Simulation summary

Formula, Symmetry, Case, Functional, Calculated electronic band gap [eV], measured
SnSi3Ge4, Amm2, uniaxially strained by +1.2% along [010], DFT-HSE06, 0.52, -
Sb3GaSe2Te4, -, freestanding sheet, HSE06@PBE, 0.91, -
Ba2Zr2N3F3, P4mm, -1.5% (001) biaxial strain, DFT-PBEsol, 0.00, -
Ni3AgCuIn intermetallic, P-6m2, under an applied pressure of 5 GPa, DFT (LDA), 0.00, -
Mg4HfSiO8, F-43m, -, AM05, 4.36, -
Hf2ZrTiO8, P2/m, +1.5% uniaxial strain along [001], DFT-HSE06, 3.90, -
sodium antimonide (NaSb), P2_1/c, "+3% uniaxial deformation along [100], cell otherwise fixed", DFT-PBE, 0.31, unstrained NaSb (P21/c): band gap = 0.82 eV
magnesium mercury zinc sulfide (MgHgZnS3), P3m1, -, PBE0@PBE, 2.64, -
potassium lithium bismuth oxide (KLiBi2O6), R32, -, PBE0@PBE, 1.51, -
MgTiN2, P3m1, at 12 GPa, DFT-PBE, 0.43, -
zinc mercury iodide (ZnHgI4), P-4m2, +1.2% (001) biaxial strain, SCAN, 1.77, -
BiSbO4, Cmmm, uniaxially strained by +1.6% along [010], HSE06@PBE, 1.93, -
RuSi, F-43m, -, GW (G0W0 from PBE), 0.22, RuSi (P213): band gap = 0.31 eV (activated resistivity)
La4TeS3O4, Cm, "+1% biaxial strain in the (100) plane, other dimensions held", DFT-PBE, 0.81, -
Au4InAgSn6, P3m1, -, DFT-PBE, 0.00, -
magnesium cadmium cobalt oxide (MgCdCo4O6), P3m1, +2.25% (0001) biaxial strain, DFT-PBE, 0.00, -